Computed values

HfTiVN3 (P3m1) was studied in PET-MAD-S 1.6 (machine-learned potential), where its cell volume per atom equals 10.0 Å³/atom.

ordered GaTe0.5Se0.5 (P-6m2) (ordered P-6m2 structure with 30% unlike-atom pairs) was studied in HSE06@PBE, where its calculated bandgap equals 0.75 eV. As measured, GaTe0.5Se0.5 (alloy, monoclinic, C2/m) has a band gap of 1.8 eV (nanostructure, photoluminescence).

Within DFT-r2SCAN, Ta3IrSi4 (Pm) is found to have a DOS within ~0.2 eV of EF of 0.341 states/eV per atom.

cubic perovskite LaAlO3 (+3% [110] uniaxial strain, lateral dimensions fixed) was studied in r2SCAN+D4, where its calculated Eg^dir equals 3.862 eV. In experiments on unstrained LaAlO3 (R-3c), the band gap is 5.6 eV (single crystal, optical measurement).

Within GW (G0W0@PBE), LaAsO4 (I41/amd) (at 16 gigapascals) is found to have a calculated bandgap of 6.95 eV.

InGa5As5Sb (P3m1) (+2.4% isotropic strain within the (0001) plane) was studied in GFN1-xTB (tight binding), where its energy relative to the unstrained structure equals 10.21 meV/atom and its half-trace of the in-plane stress tensor (compression negative) equals 2.615 GPa.

Mn7Zn6Ge2 (Fd-3m) was studied in DFT-PBE, where its largest single-site spin moment (m_max) equals 3.010 Bohr magnetons.

BaPd2PAs (P4mm) (shear strain of +1.5% between the [001] and [100] directions) was studied in revPBE, where its DOS within ~0.2 eV of EF equals 0.366 states/eV per atom.

Zn2As2O7 (C2/m) (uniaxially strained by -1% along [010]) was studied in DFT-r2SCAN, where its a-axis lattice constant equals 6.671 Å, its unit cell dimension b equals 8.397 Å, its unit cell dimension c equals 4.826 Å, its density ρ equals 4.977 g/cm³, its average nearest-neighbour interatomic distance equals 1.748 Å and its minimum distance from O to its nearest neighbors equals 1.683 Å.

Within DFT (LDA), kagome LuMn6Sn6 (spin polarisation off) is found to have a calculated bandgap of 0.00 eV.

Within DFT-r2SCAN, ScInN2 (Pna21) is found to have a calculated Eg^dir of 2.748 eV.

Within PBE+D3(BJ), ordered NbS1.5Se0.5 (P-3m1) is found to have an energy difference ΔE with respect to the P-6m2 arrangement having 15% dissimilar-atom pairs of -3.142 meV/atom.

Pb5STe4 (I4/mmm) was studied in DFT-PBE, where its a-axis lattice constant equals 4.579 Å, its unit cell dimension c equals 32.24 Å, its density ρ equals 7.757 g/cm³, its average nearest-neighbour interatomic distance equals 3.151 Å, its minimum distance from S to its nearest neighbors equals 2.977 Å and its distance from sulfur to the furthest atom in its first coordination sphere equals 3.238 Å.

PbGeCSi (P3m1) (at 3 gigapascals) was studied in rev-vdW-DF2, where its a-axis lattice constant equals 3.546 Å, its unit cell dimension c equals 21.44 Å, its density ρ equals 6.827 g/cm³, its average nearest-neighbour interatomic distance equals 2.213 Å, its minimum distance from Ge to its nearest neighbors equals 2.301 Å and its distance from germanium to the furthest atom in its first coordination sphere equals 2.437 Å.

Within HSE06@PBE, B2NP (R3m) (+0.75% biaxial strain in the (0001) plane) is found to have a calculated Eg^dir of 2.262 eV.

Within DFT-PBE, CrRuCN (R3m) is found to have an E_form of 0.27 eV/atom.

CuCl (P4/nmm) was studied in PET-MAD-S 1.6+D3(BJ) (machine-learned potential), where its lowest q = 0 optical phonon frequency ν_opt (minus sign if imaginary) equals 20.15 1/cm.

ordered Si0.5Ge0.5 (R3m) was studied in DFT-r2SCAN, where its calculated Eg^dir equals 1.069 eV.

Within PBE+D3(BJ), Al3PAs2 (I-4m2) (uniaxially strained by +1.5% along [100]) is found to have a cell volume per atom of 22.1 Å³/atom.

Within MACE-MPA-0 (machine-learned potential), CaNbO2S (P4/mmm) is found to have an E_form of -2.26 eV/atom.

Within PBE+rVV10L, Cs2LiAgCl4 (P4mm) (remark: doubtful: it includes the strain energy of another functional's geometry) is found to have an E_form of -1.64 eV/atom.

Within PET-MAD-S 1.6 (machine-learned potential), CuAlSSe (Pmm2) is found to have a cell volume per atom of 19.9 Å³/atom.

cuprite Cu2O (+0.75% isotropic strain within the (001) plane) was studied in DFT-PBE, where its calculated Eg^dir equals 0.542 eV. When unstrained Cu2O (cuprite, Pn-3m) is measured, the band gap is 2.2 eV.

Ba2SnPbO6 (P4/mmm) was studied in DFT-PBEsol (remark: without LO-TO splitting), where its top zone-centre optical mode equals 642 1/cm.

Within DFT-PBEsol, ZnSe (uniaxially strained by -2% along [111]) is found to have an energy relative to the unstrained structure of 2.971 meV/atom and a uniaxial stress σ (positive in tension) of -1.974 GPa.

Within MACE-MPA-0 (machine-learned potential), Al2TeO6 (P42/mnm) is found to have a stiffness matrix element C44 of 128.8 GPa, an isotropic Poisson ratio (VRH) of 0.262, a longitudinal sound speed in the polycrystalline material of 8.368 km s⁻¹, a polycrystalline transverse sound velocity of 4.755 km s⁻¹ and a Debye temperature derived from elastic moduli of 731.9 K.

Ni2AuSn (Cmcm) (+2.4% uniaxial strain along [100], other dimensions held) was studied in DFT-PBEsol, where its DOS within ~0.2 eV of EF equals 0.553 states/eV per atom, its energy relative to the unstrained structure equals 4.154 meV/atom and its uniaxial stress σ (positive in tension) equals 4.049 GPa.

Within DFT-PBEsol, hcp Mo is found to have a density ρ of 10.20 g/cm³, an average nearest-neighbour interatomic distance of 2.732 Å, an a-axis lattice constant of 2.732 Å, a unit cell dimension c of 4.836 Å and a minimum distance from Mo to any other atom of 2.732 Å. When Mo (bcc, Im-3m) is measured, the density is 10.2 g/cm³ (298 K).

Within PBE+SOC, zinc-blende GaBi is found to have a cell volume per atom of 34.8 Å³/atom.

Within SevenNet-l3i5 (machine-learned potential), GeSi2O6 (C2) (-2.4% isotropic strain within the (001) plane) is found to have an energy relative to the unstrained structure of 3.827 meV/atom and a half-trace of the in-plane stress tensor (compression negative) of -1.940 GPa.

Within DFT-PBEsol, Nb3Mo3PtAl (Pmm2) (-2% uniaxial strain along [100]) is found to have a distance from molybdenum to the furthest atom in its first coordination sphere of 3.112 Å and a ⟨ε⊥⟩ of 0.510 %.

Within MACE-MPA-0 (machine-learned potential), RbSn2PCl6 (P4/mmm) (-1.2% isotropic strain within the (100) plane) is found to have a cell volume per atom of 32.0 Å³/atom.